Computed values

Bi<sub>2</sub>TeSe<sub>2</sub> [R3m], pH: 1; a Pourbaix diagram (r2SCAN+rVV10, with tabulated energies of ions and oxides); Gibbs free energy relative to the stable Pourbaix phases at −0.7 V and pH 1 0.58 eV atom⁻¹; fraction of non-O, non-H atoms dissolved or released as gas at pH 1 and −0.7 V 60 %; V(O-containing solid products)/V(parent) at pH 1, E = −0.7 V 0.00